We ran DFT (LDA) on MgSn2Br6 (P-31m) and found that its electron effective mass m* is 0.34 m_e.

We ran DFT (PBEsol) on cubic K$_2$PdF$_6$ (potassium palladium fluoride) (Fm$\bar{3}$m) and found that its highest Gamma-point phonon wavenumber of the calculated cell is 599.9 1/cm.

We ran DFT (PBE) on tetragonal Ru$_2$GeSi (P4/mmm) (remark: doubtful) and found that its mean carrier speed at the Fermi energy is 7.708 10⁵ m/s.

We ran DFT (PBE) on a film, in (010) orientation, of TaNb intermetallic (~14 Å thick ({110} of the parent cubic lattice), outermost Nb replaced by Hf) and found that its E$_{vac}$ − E$_F$ is 4.57 eV.

When TaNbC2 (R-3m) is calculated with revPBE, the near-Fermi-level density of states (DOS, window half-width ≈ 0.4 eV) is 0.335 states/eV per atom.

When a sheet of TlGaSSe is calculated with SCAN (remark: doubtful), the E$_{vac}$ − E$_{VBM}$ is 5.43 eV.

We ran DFT (LDA) on an isolated sheet of rhombohedral GaS (gallium sulfide) (R3m) (thickness of 3 layers) and found that its cleavage energy is 0.14 J/m^2.

When Li substituting for Ag in Ag (Fm-3m) (12.5% Li) is calculated with DFT (PBEsol), the near-Fermi-level density of states (DOS, window half-width ≈ 0.4 eV) is 0.295 states/eV per atom.

When the WZ AlAs (10$\bar{1}$0) surface (thickness t = 10.4 Å) is calculated with AM05, the E$_{vac}$ − E$_{VBM}$ is 5.21 eV. Measurements on AlAs (F-43m) find an ionisation energy of 6 eV.

When the (100) surface of WGeSi (Ibam) (8.0 Å film) is calculated with DFT (PBEsol), the surface energy per unit area is 2.20 J/m^2.

When an isolated sheet of rhombohedral InGaSe$_2$ (indium gallium selenide) (R3m) (thickness of 3 layers) is calculated with PET-OMat-S+D3(BJ) (machine-learned potential), the cleavage energy is 0.31 J/m^2.

We ran r2SCAN+D3(BJ) on the ferroelectric LiTaO$_3$ (11$\bar{2}$0) surface (R3c) (thickness t = 7.7 Å) and found that its CBM depth below vacuum is 3.76 eV.

When the (100) surface plane of tetragonal YTaO$_4$ (yttrium tantalum oxide) (I$\bar{4}$m2) (thickness t = 4.0 Å) is calculated with HSE06@PBE, the E$_{vac}$ − E$_{VBM}$ is 8.23 eV.

We ran DFT (PBEsol) on monoclinic Cd$_6$Te$_2$S$_3$Se (Cm) and found that its average distance between S and its 4 nearest neighbours is 2.554 Å and its average distance between Te and its 4 nearest neighbours is 2.782 Å.

We ran PBE+D3(BJ) on an isolated sheet of hexagonal InGaSSe (P6$_3$mc) (layer count 1) and found that its computed band gap E$_g$ is 1.36 eV.

When a neutral Al-site vacancy (site 4 of 4) in monoclinic Al$_4$AsSb$_3$ (Cm) (32 atoms/cell) is calculated with DFT (PBEsol) (remark: doubtful), the net spin magnetic moment per cell is 0.065 μ_B and the largest atomic spin magnetic moment is 0.010 μ_B.

We ran r2SCAN+rVV10 on monoclinic MnFeP$_2$S$_6$ (C2) and found that its magnetic moment is 0.90 μB/atom.

When S substituting for N in HfZrCN (P3m1) (1 in 9) is calculated with DFT (PBEsol), the near-Fermi-level density of states (DOS, window half-width ≈ 0.4 eV) is 0.312 states/eV per atom.

When the (11$\bar{2}$0) surface plane of trigonal GaAl$_2$N$_3$ (gallium aluminum nitride) (P$\bar{3}$m1) (thickness t = 8.7 Å) is calculated with DFT (LDA), the computed band gap E$_g$ is 0.60 eV. In the lab, GaAl2N3 (alloy, P63mc) shows a band gap of 4.87 eV (film, optical transmittance and reflectance).

We ran r2SCAN+D3(BJ)-ATM on the (110) surface of Mo (Im-3m) (15.5 Å film) and found that its near-Fermi-level density of states (DOS, window half-width ≈ 0.2 eV) is 0.684 states/eV per atom.

We ran HSE06@PBE on the tetragonal BaZnPF (100) surface (P4/nmm) (thickness t = 4.2 Å) and found that its CBM depth below vacuum is 2.63 eV.

We ran MACE-MPA-0 (machine-learned potential) on ScZrRu3Ni3 (P-4m2) and found that its elastic modulus C$_{44}$ is 95.37 GPa and its ν$_{VRH}$ is 0.323.

We ran DFT (PBE) on O replacing N in hexagonal WMoN$_2$ (tungsten molybdenum nitride) (P$\bar{6}$m2) (doped with 12.5% oxygen and biaxially strained by +1% in the (0001) plane) and found that its near-Fermi-level density of states (DOS, window half-width ≈ 0.4 eV) is 0.455 states/eV per atom.

When the vacancy-ordered double perovskite Cs$_2$PtI$_6$ (111) surface (thickness t = 13.0 Å) is calculated with DFT (r2SCAN), the mean NN distance is 2.993 Å, the separation of the film's two opposite outermost atomic planes is 9.809 Å and the minimum nearest-neighbour distance is 2.698 Å.